Task: estimate the PBE result for titanium orthosilicate (Cmmm) ((001) in-plane biaxial strain of +2%) (remark: without LO-TO splitting).
Answer: top optical phonon 792 cm⁻¹

Task: estimate the PBEsol result for CdZn₂O₃ (I4̄m2) ((001) in-plane biaxial strain of +0.75%) (remark: without LO-TO splitting).
Answer: top optical phonon 504 cm⁻¹

Task: estimate the PBE result for MgZnO₂ (R3m) ((101̄0) plane strained biaxially by +2%, remaining dimensions unchanged) (remark: without LO-TO splitting).
Answer: top optical phonon 500 cm⁻¹

Task: estimate the PET-MAD-S 1.6 (machine-learned potential) result for rutile germanium oxide (remark: without LO-TO splitting).
Answer: top optical phonon 842 cm⁻¹
When it is measured, the highest zone-centre phonon is 873 cm⁻¹ (rutile-type, 300 K, micro-Raman spectroscopy).

Task: estimate the PBE result for Cs₂MoZnF₆ (Fm3̄m) (remark: without LO-TO splitting).
Answer: top optical phonon 558 cm⁻¹

Q: What does PBEsol give for GaAl₃N₄ (Pm) ((001) in-plane biaxial strain of +2.25%) (remark: without LO-TO splitting)?
A: The top optical phonon is 704 cm⁻¹.

Q: What does PET-OMat-S (machine-learned potential) give for C15 HfZn2 (Fd-3m) (remark: without LO-TO splitting)?
A: The top optical phonon is 275 cm⁻¹.

Q: What does PBEsol give for Al2NP (P3m1) (remark: without LO-TO splitting)?
A: The top optical phonon is 642 cm⁻¹.